| Formula | Space group | System | Theory | Remark | Result | measured |
|---|---|---|---|---|---|---|
| BaPdS2 | Cmcm | (110) surface, 17.0 Å film | AM05 | - | surface energy per unit area 0.40 J m-2 | - |
| tetragonal BaO3Ti | - | tungsten incorporated on the titanium sublattice (WTi), 1 in 8 | r²SCAN | - | lattice constant a 4.012 Å; c lattice constant 3.996 Å; ⟨d⟩ from the doped site to its 6 NNs 1.950 Å; ΔV/V (per-atom volumes) -0.892 % | - |
| NTiZr2(11-20) surface | P6_3/mmc | 7.9 Å film | DFT-LDA | - | electron work function 3.33 eV | - |
| GaS | C2/m | neutral S vacancy (site 3 of 3), 36-atom cell | r²SCAN+D3(BJ) | - | calculated width of the largest electronic gap close to E_F 1.617 eV; calculated E_LUMO − E_HOMO 1.617 eV | undoped GaS (phase not stated): band gap 2.5 eV (indirect, bulk) |
| Pb3CdSn2S6 | P-1 | neutral S vacancy (next to 4 Pb and 2 Sn), 36-atom cell, from the pure elements | WC | doubtful: it includes the strain energy of another functional's geometry | formation enthalpy 2.11 eV | - |
| BaSi2 | P4_332 | scandium incorporated on the barium sublattice (ScBa), 1 in 8 | HSE | - | calculated width of the largest electronic gap close to E_F 0.297 eV; calculated E_LUMO − E_HOMO 0.000 eV | undoped BaSi2 (phase not stated): band gap 1.3 eV (approximate value) |
| Ti4InBiN2 | P-6m2 | neutral N vacancy, 32-atom cell | mBEEF | - | D(E) averaged from about 0.4 eV below to about 0.4 eV above E_F 0.680 states/eV per atom | - |
| Zr4Rh4SbAs3 | P-43m | - | HSE | - | θ_D from elastic constants 363.9 K | - |
| SrRu4Sb12 | Im-3 | - | r²SCAN | - | D(E) averaged from about 0.4 eV below to about 0.4 eV above E_F 0.646 states/eV per atom | - |
| Se3TeZr2 | - | neutral zirconium vacancy defect (VZr) (next to 4 Se and 2 Te) in a sheet, 24-atom cell, from the pure elements | PET-OMat-S (machine-learned potential) | - | formation enthalpy 4.86 eV | - |
| CuNi5Sb2 | I4/mmm | - | SG4 | - | D(E) averaged from about 0.4 eV below to about 0.4 eV above E_F 0.767 states/eV per atom; alloy formation enthalpy from the Pm-3m parent compounds Ni3Sb and Cu3Sb 11.51 meV/atom | - |
| As2CaNi2Y | P-3m1 | sodium incorporated on the calcium sublattice (NaCa), 1 in 4 | GGA-PBEsol | - | substitutional energy 1.88 eV | - |
| Sc2HfPd3Ge3 | Amm2 | neutral Ge vacancy (next to 2 Hf, 3 Pd and 4 Sc), 36-atom cell, from the pure elements | r²SCAN | - | formation enthalpy 3.02 eV | - |
| Bi3Ga2SbTe9 | Cm | 2D slab, 1 layer | r²SCAN | doubtful: it includes the strain energy of another functional's geometry | E_form -0.20 eV per atom | - |
| AgInO4Pt | Imma | nickel incorporated on the silver sublattice (NiAg), 1 in 4 | r²SCAN | doubtful: the moment doesn't fit the electron count, so bands are partly filled on this k-mesh | calculated width of the largest electronic gap close to E_F 0.531 eV; calculated E_LUMO − E_HOMO 0.000 eV | - |
| Pt7Ag5 | P2/m | (100) surface, 17.8 Å film | BLYP | doubtful: it includes the strain energy of another functional's geometry | surface energy per unit area 1.00 J m-2 | - |
| chalcopyrite AgAlTe2 | - | iridium incorporated on the silver sublattice (IrAg), 1 in 10 | HSE | - | calculated width of the largest electronic gap close to E_F 1.154 eV; calculated E_LUMO − E_HOMO 1.154 eV | undoped AgAlTe2 (I-42d): band gap 2.27 eV (300 K, room-temperature measurement quoted from Tell et al.) |
| AsMo2S2(010) surface | P2_1/m | 4.7 Å film | GGA-PBEsol | - | surface energy per unit area 1.32 J m-2 | - |
| HfSnTaW | Pm | - | rVV10 | - | D(E) averaged from about 0.4 eV below to about 0.4 eV above E_F 0.596 states/eV per atom | - |
| AlY4Zn3(10-10) surface | R-3m | 7.2 Å film | HSEsol | - | calculated band gap 0.00 eV | - |
| MnCrF5 | C2/c | Ga substituting for Mn, 1 in 4 | GGA-PBEsol | - | M_tot per cell 28 μB; maximum site-projected spin moment 4.204 μB | - |
| BiCaO3 | R3 | - | r²SCAN+D3(BJ) | - | E_form -2.07 eV per atom | - |
| Mn3V2PtC2 | Cm | - | MACE-MPA-0 (machine-learned potential) | doubtful: the cell and its end members may not have kept one structure | alloy formation enthalpy from the Immm parent compounds V5PtC2 and Mn5PtC2 14.17 meV/atom | - |
| Mo3SeTe7V | P3m1 | arsenic incorporated on the tellurium sublattice (As_Te) (site 6 of 7), 1 in 21 | TM | doubtful: the moment doesn't fit the electron count, so bands are partly filled on this k-mesh | M_tot per cell 2.837 μB; maximum site-projected spin moment 0.861 μB | - |
| CdPSe2S | C2/m | - | rVV10 | - | polycrystalline shear modulus in the Voigt-Reuss-Hill approximation 14.06 GPa; Young's modulus E in the Hill approximation 36.47 GPa; Poisson's ratio ν_H in the Hill approximation 0.297 | - |
| MnO4Rb(001) surface | Pnma | 3.8 Å film | optPBE-vdW | - | ionization potential 7.48 eV | - |
| NbTe2 | P6_3/mmc | 2D slab, 3 layers | r²SCAN | - | D(E) averaged from about 0.2 eV below to about 0.2 eV above E_F 0.667 states/eV per atom | - |
| Ge | P4_32_12 | chromium on a lattice site (CrGe) (site 1 of 2), 1 in 48 | r²SCAN | - | lattice constant a 5.955 Å; c lattice constant 7.079 Å; ⟨d⟩ from the doped site to its 4 NNs 2.510 Å; ΔV/V (per-atom volumes) 0.088 % | - |
| Ba2BiTaO6 | R-3 | Al substituting for Ta, 1 in 4 | GGA-PBEsol | - | substitutional energy 3.87 eV | - |
| Zr3GeO8 | I-42m | As substituting for Ge, 1 in 4 | r²SCAN | - | M_tot per cell 1 μB; maximum site-projected spin moment 0.173 μB | - |
| MoPd2Si3 | Pmc2_1 | - | GGA-PBEsol | - | wavenumber of the lowest-lying optical phonon at the Brillouin zone centre (negative if imaginary) 102.7 cm-1 | - |
| N5Ti4 | I4/m | vanadium incorporated on the titanium sublattice, 1 in 16 | HSE03 | - | D(E) averaged from about 0.4 eV below to about 0.4 eV above E_F 0.205 states/eV per atom | - |